SrSnO2S [P4/mmm], at 3 GPa by PBE → theoretical band gap 0.00 eV
LaPb2TaO6 [C2/m, monoclinic] by MACE-MPA-0 (machine-learned potential) → volume 15.8 Å³/atom
AuCu3-type YIn3 by PW91 → Poisson's ratio (Hill average) 0.305, longitudinal speed of sound in a polycrystal 3.474 km/s, transverse speed of sound in a polycrystal 1.839 km/s, elastic Debye temperature 208.8 K
ordered Sn0.5Si0.5C [P-4m2, tetragonal] by PBE → theoretical smallest direct gap 2.006 eV
ordered Ga0.75Al0.25P0.875As0.125 [P3m1, trigonal] by r2SCAN → hole mass (harmonic mean over directions) 0.343 m_e
ordered ZnS0.75Se0.25 [P3m1, trigonal], (0001) in-plane biaxial strain of -2% by PBE0@PBE → theoretical smallest direct gap 3.194 eV
PdCoB2 [Pmn21, orthorhombic] by PBE → density 8.424 g/cm³, mean distance to the nearest neighbour 1.981 Å, lattice constant a 3.034 Å, lattice constant b 6.086 Å, lattice constant c 3.992 Å, mean distance from the Pd site to its 7 nearest neighbours 2.427 Å
fcc lithium metal, (111) in-plane biaxial strain of +3% by PET-MAD-S 1.6 (machine-learned potential) → volume 22.0 Å³/atom [experimental value: unstrained Li (Fm-3m): volume = 21.35 Å³/atom (diffraction)]